Calculated properties

According to BLYP, Sb substituting for S (site 1 of 4) in ZrSn3S4Se4 in P3m1 (1 in 12) (remark: doubtful: the moment doesn't fit the electron count, so bands are partly filled on this k-mesh) has a computed gap between filled and empty levels of 0.000 eV. According to DFT (PBEsol), TaWO$_4$ in Cmmm, no. 65 (remark: doubtful: it includes the strain energy of another functional's geometry) has a formation energy of -2.33 eV/atom. According to GLLB-SC, WTe$_2$ in R3m, no. 160 has a computed band gap of 1.42 eV. Experimentally, WTe2 (1T' monolayer, Pmn21) has a band gap of 0.06 eV (monolayer, film, doped, ARPES). At the DFT (PBEsol) level, a neutral B interstitial in half-Heusler YNiBi in F-43m (24-atom cell, from the pure elements) shows a formation energy of 3.46 eV. At the DFT (PBE) level, RuAl in R-3m, no. 166 shows a density of states within about 0.4 eV of the Fermi level of 0.755 states/eV per atom, a Drude plasma energy (mean over directions) of 7.606 eV, a Drude plasma energy (in the basal plane) of 7.604 eV, a Drude plasma energy (along c) of 7.608 eV, a resistivity times mean free path, ρλ (mean over directions) of 5.752 10⁻¹⁶ Ω m² and a resistivity times mean free path, ρλ (in the basal plane) of 5.751 10⁻¹⁶ Ω m². At the DFT (PBEsol) level, a neutral sodium vacancy defect (9-fold site) in hexagonal Na$_3$Bi in P6$_3$/mmc, no. 194 (24-site supercell) (remark: doubtful: the moment doesn't fit the electron count, so bands are partly filled on this k-mesh) shows a net spin moment of the cell of 0.554 μB and a largest spin moment on one atom of 0.047 μB. At the DFT (PBE) level, a (110) film of Ta (about 9 Å thick, with Mo for the outermost Ta) shows a mean distance to the nearest neighbour of 2.660 Å, a height between the outermost atoms of 6.545 Å and a distance from a replaced site to the nearest atom of the rest of the film of 2.660 Å. According to DFT (PBE), In2GaSbAs2 in P3m1 has a lattice constant a of 4.378 Å and a lattice constant c of 10.71 Å.